DFT results

Within r²SCAN+rVV10, triclinic Mo<sub>2</sub>Se<sub>5</sub> [P1] is found to have a calculated band gap of 1.06 eV.
Within r²SCAN+rVV10, K2ZnTe2 [Ibam] is found to have a volume per atom of 34.7 Å³ per atom.
Within derived from the RPA on the spins' coupling (on r²SCAN+U's orbitals), orthorhombic AlVMoO<sub>4</sub> [Imma] is found to have a RPA stabilization energy of the lowest antiferro- or ferrimagnetic order over FM of 445 meV per magnetic atom.
rutile-type ZrO2 [P42/mnm] was studied in r2SCAN meta-GGA, where its density equals 5.30 g/cc, its energy relative to competing phases equals 62 meV atom⁻¹ and its atomization energy per atom equals 7.47 eV/atom. In the lab, ZrO2 (phase not stated) shows a cohesive energy of 7.573 eV per atom (heats of formation). In the lab, ZrO2 (α, monoclinic, P21/c) shows a density of 5.68 g/cm³ (293 K).
orthorhombic AgTiVO<sub>5</sub> [Pnma] was studied in r2SCAN meta-GGA, where its magnetic moment equals 0.00 μB/atom.
Within r2SCAN meta-GGA, orthorhombic Zn<sub>3</sub>Fe<sub>2</sub>GeS<sub>8</sub> [Aem2] is found to have a modulus of rigidity (G) of 25 GPa and a Young's modulus of 63 GPa.
hexagonal BaFe<sub>4</sub>O<sub>7</sub> [P6<sub>3</sub>/m] was studied in r2SCAN meta-GGA, where its ΔH<sub>f</sub> equals -1.98 eV/atom.
Within r2SCAN meta-GGA, Mn3Ni3N2 [C2] is found to have a ΔH<sub>f</sub> of -0.15 eV/atom.
hexagonal nickel(II) tellurite [P6<sub>3</sub>] was studied in a test of r²SCAN+U's magnetic order (no splitting calculated), where its mean altermagnetic spin-splitting energy calculated with the HSE06 hybrid functional equals 0.000 eV.
hexagonal SrSc<sub>3</sub>As<sub>3</sub> [P6<sub>3</sub>/mmc] was studied in r2SCAN meta-GGA (remark: the magnetic order is undecided), where its magnetic moment equals 0.00 μB/atom.
Within r2SCAN meta-GGA, monoclinic Sr<sub>2</sub>Co<sub>2</sub>ScN<sub>3</sub> [P2/m] is found to have a volume per atom of 16.1 Å³ per atom.
Cu2OF2 [C2/c] was studied in r²SCAN+rVV10, where its magnetic moment equals 0.00 μB/atom.
hexagonal niobium(II) sulfide [P-6m2] was studied in r2SCAN meta-GGA, where its volume per atom equals 15.6 Å³ per atom. In experiments on it, the volume is 15.55 Å³/atom (diffraction).
monoclinic KOsBeH<sub>7</sub> [C2] was studied in r2SCAN meta-GGA, where its volume per atom equals 12.6 Å³ per atom.
Within r²SCAN+rVV10, triclinic CsCe(BO<sub>3</sub>)(CO<sub>3</sub>) [P-1] is found to have a modulus of rigidity (G) of 27 GPa and a Young's modulus of 71 GPa.
Within r2SCAN meta-GGA, orthorhombic La<sub>3</sub>Y<sub>2</sub>Si<sub>5</sub> [Cmcm] is found to have a maximum local magnetic moment of 0.09 μ_B, a μ_0M_s of 0.00 T, an abs(P(E<sub>F</sub>)) of 0.00 % and a ferromagnetic stabilization energy relative to the lowest competing magnetic order of -8 meV per magnetic atom.